Simulation summary

[r2SCAN] NbHf₂Co₂N₅ in P2₁/m (remark: the magnetic order is undecided): largest atomic magnetic moment = 1.96 μ_B, net magnetization = 0.03 T, spin polarization ratio at the Fermi energy (absolute value) = 42 %
[r2SCAN+U] Fe₄Pb₃O₉ in R3̄: largest atomic magnetic moment = 4.00 μ_B, net magnetization = 0.11 T, energy advantage of parallel spin alignment over the best alternative arrangement = -248 meV per magnetic atom
[r2SCAN] Fe₂CuS₄ in R3m: largest atomic magnetic moment = 1.79 μ_B, net magnetization = 0.00 T, energy advantage of parallel spin alignment over the best alternative arrangement = -12 meV per magnetic atom
[r2SCAN] RuY₂O₅ in Pnma: largest atomic magnetic moment = 1.08 μ_B, net magnetization = 0.00 T, energy advantage of parallel spin alignment over the best alternative arrangement = -58 meV per magnetic atom
[r2SCAN+U+rVV10] BiNi2TiO6 in Pbcn: largest atomic magnetic moment = 1.64 μ_B, net magnetization = 0.00 T, energy advantage of parallel spin alignment over the best alternative arrangement = -27 meV per magnetic atom
[r2SCAN] Cr₂SrLi₂Se₅ in P1 (remark: the magnetic order is undecided): largest atomic magnetic moment = 2.95 μ_B, net magnetization = 0.32 T, energy advantage of parallel spin alignment over the best alternative arrangement = 0.0 meV per magnetic atom
[r2SCAN+rVV10] FeTe₂ in Pa3̄: largest atomic magnetic moment = 3.00 μ_B, net magnetization = 0.00 T, spin polarization ratio at the Fermi energy (absolute value) = 0.00 %, energy advantage of parallel spin alignment over the best alternative arrangement = -32 meV per magnetic atom
[r2SCAN] RuCaO₅ in P2₁/c (remark: the magnetic order is undecided): largest atomic magnetic moment = 0.71 μ_B, net magnetization = 0.12 T, energy advantage of parallel spin alignment over the best alternative arrangement = 1 meV per magnetic atom
[r2SCAN+U] V5O12 in P21/c (remark: the magnetic order is undecided): largest atomic magnetic moment = 0.69 μ_B, net magnetization = 0.05 T, energy advantage of parallel spin alignment over the best alternative arrangement = 0.0 meV per magnetic atom
[r2SCAN] perovskite CoSrO₃: largest atomic magnetic moment = 2.17 μ_B, net magnetization = 0.60 T, spin polarization ratio at the Fermi energy (absolute value) = 64 %, energy advantage of parallel spin alignment over the best alternative arrangement = 37 meV per magnetic atom; vs experimental value: ordered moment = 2.5 μB (cubic perovskite, single crystal, for Co, high-pressure synthesis), saturation moment per atom = 0.5 μB (cubic perovskite)
[r2SCAN] Ga₂ZnRh₃FeTi in Pmm2: largest atomic magnetic moment = 2.32 μ_B, net magnetization = 0.00 T, spin polarization ratio at the Fermi energy (absolute value) = 0.00 %, energy advantage of parallel spin alignment over the best alternative arrangement = -61 meV per magnetic atom
[r2SCAN] AlZr₆Ge in Cm (remark: the magnetic order is undecided): largest atomic magnetic moment = 0.13 μ_B, spin polarization ratio at the Fermi energy (absolute value) = 0.00 %, energy advantage of parallel spin alignment over the best alternative arrangement = 3 meV per magnetic atom
[r2SCAN] V₂SrO₄Se₂ in P1 (remark: the magnetic order is undecided): largest atomic magnetic moment = 1.11 μ_B, net magnetization = 0.14 T, spin polarization ratio at the Fermi energy (absolute value) = 95 %, energy advantage of parallel spin alignment over the best alternative arrangement = 1 meV per magnetic atom
[r2SCAN+U] Ca2MoO4 in Pbca: largest atomic magnetic moment = 1.06 μ_B, net magnetization = 0.00 T, energy advantage of parallel spin alignment over the best alternative arrangement = -43 meV per magnetic atom
[r2SCAN] ZnPd₂Ni in P4/mmm (remark: the magnetic order is undecided): largest atomic magnetic moment = 0.91 μ_B, net magnetization = 0.21 T, spin polarization ratio at the Fermi energy (absolute value) = 59 %, energy advantage of parallel spin alignment over the best alternative arrangement = 2 meV per magnetic atom
[r2SCAN] Ni₂Mn₂SiAs in P6̄: largest atomic magnetic moment = 3.58 μ_B, net magnetization = 0.00 T, spin polarization ratio at the Fermi energy (absolute value) = 0.00 %, energy advantage of parallel spin alignment over the best alternative arrangement = -9 meV per magnetic atom
[r2SCAN+rVV10] Co₂GeTe₅ in Pnnm: largest atomic magnetic moment = 1.15 μ_B, net magnetization = 0.12 T, spin polarization ratio at the Fermi energy (absolute value) = 57 %, energy advantage of parallel spin alignment over the best alternative arrangement = 67 meV per magnetic atom
[r2SCAN] In₃GdO₆ in R3 (remark: the magnetic order is undecided): largest atomic magnetic moment = 6.84 μ_B, net magnetization = 0.61 T, energy advantage of parallel spin alignment over the best alternative arrangement = 0.0 meV per magnetic atom
[r2SCAN+rVV10] Co2Al2S5 in Pc: largest atomic magnetic moment = 2.23 μ_B, net magnetization = 0.00 T, energy advantage of parallel spin alignment over the best alternative arrangement = -173 meV per magnetic atom
[r2SCAN] MnSb₃ in Im3̄: largest atomic magnetic moment = 3.80 μ_B, net magnetization = 0.00 T, spin polarization ratio at the Fermi energy (absolute value) = 0.00 %, energy advantage of parallel spin alignment over the best alternative arrangement = -16 meV per magnetic atom
[revTPSS] CoFe₂WP₂ in Pmn2₁ (remark: the magnetic order is undecided): largest atomic magnetic moment = 1.86 μ_B, net magnetization = 0.41 T, spin polarization ratio at the Fermi energy (absolute value) = 17 %, energy advantage of parallel spin alignment over the best alternative arrangement = 6 meV per magnetic atom
[r2SCAN] YMnCo2B2 in P6/mmm (remark: the magnetic order is undecided): largest atomic magnetic moment = 2.29 μ_B, net magnetization = 0.17 T, spin polarization ratio at the Fermi energy (absolute value) = 6 %, energy advantage of parallel spin alignment over the best alternative arrangement = -6 meV per magnetic atom
[r2SCAN+rVV10] Al₂FeNiS₅ in P6₃/mmc: largest atomic magnetic moment = 2.93 μ_B, net magnetization = 0.00 T, spin polarization ratio at the Fermi energy (absolute value) = 0.00 %, energy advantage of parallel spin alignment over the best alternative arrangement = -57 meV per magnetic atom
[r2SCAN+U] MoFeLaBaO₆ in P4̄2c: largest atomic magnetic moment = 3.96 μ_B, net magnetization = 0.00 T, energy advantage of parallel spin alignment over the best alternative arrangement = -137.6 meV per magnetic atom